First-principles data

[DFT (PBEsol)] wurtzite HgTe, -1.5% (11-20) biaxial strain (remark: without LO-TO splitting): ω_max(Γ) = 139 cm^-1 [observed: HgTe (zinc blende, F-43m): highest zone-centre phonon 116 cm⁻¹ (film, 1.5 K, resonant Raman scattering)]
[hybrid DFT (HSE06)] Mo3 S4 Se2, free-standing 2D crystal (remark: doubtful): ionization potential = 6.39 eV
[DFT (PBEsol)] PbZrO3 (P4mm): average electron effective mass = 0.32 m_0
[SevenNet-0 (machine-learned potential)] Au4 La3 (#148): cell volume per atom = 26.1 Å3/atom